Calculated properties

DFT-PBEsol gives cubic tripotassium antimonide a bulk modulus of 14 GPa.

PET-OMAD-S (machine-learned potential) gives InBN2 (P-4m2, no. 115) a bulk modulus of 214 GPa.

PET-OMat-S (machine-learned potential) gives ordered Sc0.5Ga0.5YN2 (R-3m, no. 166) a bulk modulus of 168 GPa.

DFT-PBEsol gives TiPtAl2 (P3m1, no. 156) a bulk modulus of 134 GPa.

DFT-PBEsol gives InAlP2 (P-4m2) (-0.8% uniaxial strain along [110]) a bulk modulus of 77 GPa.

DFT-PBEsol gives α-Sn (Fd-3m) a bulk modulus of 42 GPa. Experiment gives it a bulk modulus of 43 GPa (diamond cubic (alpha)).

DFT-PBEsol gives In2AlSb3 (Imm2, no. 44) a bulk modulus of 46 GPa.

DFT-PBEsol predicts that VMoCSi (P3m1, no. 156) has a bulk modulus of 243 GPa.

DFT-PBE predicts that ordered Cs0.25K0.75I (Pm-3m, no. 221) has a bulk modulus of 10 GPa.

PET-OMAD-S (machine-learned potential) predicts that Ga4PN3 (P-43m, no. 215) has a bulk modulus of 141 GPa.

DFT-PBEsol predicts that ordered ScAs0.5P0.5 (P4/mmm, no. 123) has a bulk modulus of 98 GPa.

PET-OMAD-S (machine-learned potential) predicts that cubic barium metastannate (Pm-3m, no. 221) (at 10 GPa) has a bulk modulus of 192 GPa. As measured, BaSnO3 (cubic perovskite, Pm-3m) has a bulk modulus of 178 GPa (powder, high-pressure x-ray diffraction).

PET-OMAD-S (machine-learned potential) predicts that cubic antiperovskite Sr3NBi has a bulk modulus of 49 GPa.

DFT-PBEsol predicts that ordered Sc0.5Al0.5N (R3m, no. 160) (-0.5% [1-100] uniaxial strain) has a bulk modulus of 168 GPa.

DFT-PBEsol predicts that rock-salt calcium monotelluride (Fm-3m, no. 225) has a bulk modulus of 41 GPa. In experiments on CaTe (Fm-3m), the bulk modulus is 42 GPa (rock-salt).

DFT-PBE gives rock-salt rubidium fluoride (Fm-3m, no. 225) a bulk modulus of 25 GPa. In experiments on it, the bulk modulus is 26.2 GPa (NaCl structure, 298 K, adiabatic).

DFT-PBEsol gives AlBN2 (P-4m2, no. 115) ((001) biaxial strain, ε = +1.5%) a bulk modulus of 249 GPa.

PET-OMAD-S (machine-learned potential) predicts that maldonite (Au2Bi) (at 4 GPa) has a bulk modulus of 142 GPa.

DFT-PBEsol predicts that gallium monophosphide ((001) biaxial strain, ε = -1.5%) has a bulk modulus of 91 GPa. In the lab, unstrained GaP (F-43m) shows a bulk modulus of 88.2 GPa (300 K, from measured elastic constants).

DFT-PBEsol predicts that Cu3Sc2GaO6 (C2/m, no. 12) has a bulk modulus of 152 GPa.

DFT (LDA) gives Mg8SiGe3 (Pm-3m) a bulk modulus of 57 GPa.

PET-OMat-S (machine-learned potential) predicts that RuIrCuPt (P4mm, no. 99) has a bulk modulus of 232 GPa.

GFN1-xTB (tight binding) predicts that B4P3N (P-43m, no. 215) has a bulk modulus of 196 GPa.

DFT-PBEsol gives AgAl3 (Pm-3m, no. 221) a bulk modulus of 91 GPa.